Calculated properties

According to PBE, MgSb2O6 (space group P-421m) has a formation energy of -1.64 eV/atom. In the lab, MgSb2O6 (bystromite (tetragonal), P42/mnm) shows a formation enthalpy of -1743 kJ/mol (powder, 298.15 K, high-temperature oxide melt solution calorimetry).
At the PBE level, Be2Cd2SeTe3 (space group R3m) shows a lowest optical phonon at the zone centre (negative if imaginary) of 29.62 cm⁻¹.